Compound & Space group & Case & Functional & Remark & Theoretical electronic band gap [eV] & experiment \\
\hline
cadmium(001) slab & I4/mmm & 4.3 Å film & LDA & - & 0.00 & bulk Cd (P63/mmc): band gap = 0 eV (a metal, no gap) \\
high-temperature clinoenstatite (magnesium metasilicate) & C2/c & (001) face, 7.4 Å film & PBE & - & 2.59 & bulk MgSiO3 (enstatite, Pbca): band gap = 8.8 eV (300 K, normal-incidence specular reflectance) \\
1T-hafnium diselenide & P-3m1 & atomically thin sheet, 3 layers & r2SCAN+D3(BJ) & - & 0.88 & bulk HfSe2 (P-3m1): band gap = 1.1 eV \\
Tl$_2$AlInSe$_4$ & I-42m & - & rev-vdW-DF2 & - & 0.61 & - \\
gallium antimonide(110) slab & - & 4.3 Å film & r²SCAN & - & 1.14 & bulk GaSb (ZnS type, F-43m): band gap = 0.7 eV (298 K) \\
PbGeCl$_4$ & Pmn2$_1$ & - & revTPSS & - & 2.98 & - \\
HgInGaTe$_4$ & I-4 & - & SCAN & - & 0.67 & - \\
alpha-hafnium nitride chloride & - & atomically thin sheet, 2 layers & PBE+D3(BJ) & - & 2.19 & bulk HfNCl (β, R-3m): band gap = 3.5 eV (indirect, approximate) \\
Sc$_2$InN$_3$ & - & film with its surfaces parallel to the (001) planes, about 10 Å thick ({110} on the underlying cubic axes) & revPBE & - & 0.80 & - \\
Ta$_3$VO$_8$ & C222 & - & PBEsol & doubtful & 0.00 & - \\
Cd$_3$MgZn$_2$O$_6$ & P31m & - & PBEsol & - & 0.28 & - \\
3R-zirconium dichloride & R3m & - & PBE+rVV10L & - & 0.82 & - \\
Cd2Zn2SeS3 & Fmm2 & - & GLLB-SC & - & 2.45 & - \\
AlIn$_3$N$_4$ & Pm-3m & - & PBE+D3 & - & 0.36 & - \\
YInSSe$_2$ & R3m & - & LDA & - & 1.18 & - \\
boron nitride & Fmm2 & atomically thin sheet, 3 layers & HSE06@PBE & - & 5.10 & BN (hexagonal, P63/mmc): band gap = 5.9 eV (monolayer, 298 K, approximate value) \\
PbCdSe$_2$(100) slab & Pmn2$_1$ & 4.0 Å film & r²SCAN & - & 1.35 & - \\
In$_3$Al$_3$P$_4$As$_2$ & Cm & - & HSE06 & - & 2.27 & - \\
HfSn$_2$Se$_6$ & C2/m & - & PBE0@PBE & - & 1.31 & - \\
SnGeSi10 & Cm & - & PBE0@PBE & - & 1.68 & - \\
hafnium carbide & Immm & - & SCAN & - & 0.00 & - \\
Mg$_2$GeZnO$_4$ & P2/m & - & HSE06@PBE & - & 2.71 & - \\
Ga$_2$AlP$_3$(11-20) slab & P3m1 & 7.7 Å film & HSE06@PBE & - & 1.96 & - \\
Ba$_4$BiP & Cmcm & - & PBE & - & 0.00 & - \\